DFT results

- tetragonal LiBGeO4 (I-4, #82), biaxial ε_∥ = -2.4%, (001) plane: DFT (PBEsol) electron effective mass m* 0.58 m_e
- hexagonal ordered Ta0.5Nb0.5Co3 (P-6m2, #187), uniaxial ε_[1-100] = +3.6%, ε_⊥ = 0: SevenNet-0 (machine-learned potential) energy relative to the unstrained structure 12.68 meV/atom, tension-positive uniaxial stress 8.982 GPa
- nevskite (bismuth monoselenide), biaxial ε_∥ = +1%, (0001) plane: r2SCAN+D3(BJ) lattice strain perpendicular to the (0001) planes -1.286 %
- rhombohedral ordered CuCl0.5I0.5 (R-3m, #166): GFN1-xTB (tight binding) elastic stiffness constant C33 97.65 GPa, elastic stiffness constant C44 25.02 GPa, Poisson's ratio (Hill) 0.350, longitudinal wave velocity of the polycrystalline aggregate 4.265 km s⁻¹, shear sound speed (polycrystalline) 2.050 km s⁻¹, Debye temperature Θ_D from the average sound velocity 250.6 K
- NbSiC2 (P3m1), -2.4% biaxial strain in the (0001) plane, other dimensions held: DFT (PBEsol) near-Fermi-level density of states (DOS, window half-width ≈ 0.2 eV) 0.275 states/eV per atom
- hexagonal HfGaAs2F (P-6m2, #187): r2SCAN+rVV10 ΔE_f -1.03 eV per atom
- TlGaTe2 (I4/mcm): MACE-MPA-0 (machine-learned potential) atomic volume 32.6 Å³ per atom; vs observed: volume 30.48 Å³/atom (diffraction)
- monoclinic Sc8AlInN10 (scandium aluminum indium nitride) (P2/m, #10), biaxial ε_∥ = +3%, (001) plane: DFT-LDA atomic volume 11.3 Å³ per atom
- rhombohedral TlAuP2 (thallium gold phosphide) (R3m, #160): MACE-MPA-0 (machine-learned potential) ΔE_f 0.25 eV per atom
- AlB3N3Sb (Pmm2): PBE+D3(BJ) unit-cell parameter a 2.627 Å, b-axis lattice constant 6.698 Å, unit-cell parameter c 8.240 Å, volumetric mass density 2.556 g/cm3, mean nearest-neighbour (NN) spacing 1.553 Å
- tetragonal VAl2Ge (vanadium aluminum germanide) (P4/mmm, #123): DFT (PBEsol) magnetization M 0.32 μB/atom
- anti-Ruddlesden-Popper Sr4Sb2O (I4/mmm): WC m_h* (harmonic average over directions) 0.265 m_e
- monoclinic Ti2GeO6 (C2, #5): DFT (PBE) ΔE_f -2.56 eV per atom
- CoNi3Ge2Si2 (Pm), -1.2% biaxial strain in the (001) plane: SevenNet-0 (machine-learned potential) energy relative to the unstrained structure 1.753 meV/atom, avg. in-plane stress (+ = tension) -1.849 GPa
- hexagonal SiSbAsO7 (P63, #173), under 20 GPa pressure: HSE06@PBE calculated min. direct gap 4.002 eV
- orthorhombic IrNiCuAl3 intermetallic (Cmcm, #63): r2SCAN+rVV10 ΔE_f -0.47 eV per atom